crystal  space group  system  measured  method  remark  result
V<sub>40</sub>SiC<sub>16</sub>  P1  no spin  -  r2SCAN  -  formation energy -0.43 eV/atom
Ag<sub>2</sub>GeSeS<sub>2</sub>  Imm2  -  -  r2SCAN+rVV10  -  computed band gap 0.05 eV
KNaGeO3  Pna21  (010) surface  -  r2SCAN  -  surface energy 0.48 J/m2
ZnPt<sub>7</sub>Ge<sub>2</sub>  I4/mmm  -  -  r2SCAN  -  density 16.49 g/cm³; energy above competing phases 7 meV/atom; cohesive energy 5.30 eV/atom; states at Fermi level 0.47 per eV per atom
Tm2Te5  Cmcm  -  -  r2SCAN+rVV10  -  density 8.06 g/cm³; energy above competing phases 28 meV/atom; states at Fermi level 0.16 per eV per atom
Mn<sub>2</sub>CoNi<sub>2</sub>Li<sub>5</sub>O<sub>10</sub>  P1  -  -  r2SCAN+U+rVV10  -  net magnetic moment 0.00 μB/atom
SnNiDy  Pnma  -  -  r2SCAN  4f moments left out  net magnetic moment 0.00 μB/atom
Sn<sub>3</sub>Ti<sub>7</sub>O<sub>20</sub>  Cmmm  -  -  r2SCAN  -  density 5.13 g/cm³; energy above competing phases 37 meV/atom; cohesive energy 6.16 eV/atom
Hf<sub>4</sub>O (111) surface  Cmce  -  -  r2SCAN  -  surface energy 2.23 J/m2
SnNb<sub>2</sub>  P4<sub>2</sub>/mnm  -  -  r2SCAN  -  bulk modulus 160 GPa
NbSe<sub>5</sub> (041) surface  Cmcm  -  -  r2SCAN+rVV10  -  surface energy 0.26 J/m2
Zn<sub>6</sub>Mo  Fm-3m  -  -  r2SCAN  -  shear modulus 52 GPa; Young's modulus 134 GPa
NaGe<sub>2</sub>N<sub>3</sub>  Cmc2<sub>1</sub>  -  -  r2SCAN  -  bulk modulus 152 GPa
Ni<sub>2</sub>Sc<sub>2</sub>Ge  C2/c  -  -  r2SCAN  -  density 5.96 g/cm³; energy above competing phases 45 meV/atom; cohesive energy 4.91 eV/atom; states at Fermi level 0.59 per eV per atom
Mo<sub>3</sub>C<sub>2</sub>  R-3c  Ar interstitial  -  r2SCAN  with a doubt in its output  binding energy of one added Ar atom -9.27 eV
Pr2O2Te  I4/mmm  -  optical gap 2.6 eV (roughly, at an unstated temperature, from a diffuse-reflectance Tauc plot, on a powder)  HSE06  4f levels left out  computed least direct gap 2.96 eV; computed band gap with spin-orbit coupling 2.24 eV
ZrBa<sub>4</sub>N<sub>4</sub>  P-1  -  -  r2SCAN+rVV10  -  net magnetic moment 0.00 μB/atom
Ir<sub>5</sub>Sc<sub>2</sub>SiB<sub>2</sub>  P4/mbm  element: Si  -  r2SCAN, harmonic  -  root-mean-square displacement of Si along one axis at 298 K by r2SCAN 0.07 Å
SnAu<sub>2</sub>ZnTeS<sub>3</sub>  Cm  -  -  HSE06 with spin-orbit coupling where it matters, at 300 K  -  density-of-states mass of the holes in HSE06 1.95 mₑ
ordered CdTe<sub>0.2</sub>S<sub>0.8</sub> (120) surface  I-4  -  -  r2SCAN+rVV10  -  ionization energy 6.02 eV
AgSe<sub>2</sub>  Pa-3  -  -  r2SCAN+rVV10  -  volume 22.6 Å³/atom
InHg<sub>2</sub>CuS<sub>4</sub> (110) surface  Pmn2<sub>1</sub>  -  -  the study of adsorption in HSE06+D4 (starting from r2SCAN's structures)  at this coverage  adsorption energy of H by HSE06+D4 1.32 eV
PtSn11O24  Pmmm  -  -  r2SCAN  -  bulk modulus 212 GPa
V<sub>2</sub>TiO<sub>4</sub> (311) surface  Fd-3m  -  -  r2SCAN+rVV10  may be polar  surface energy 1.81 J/m2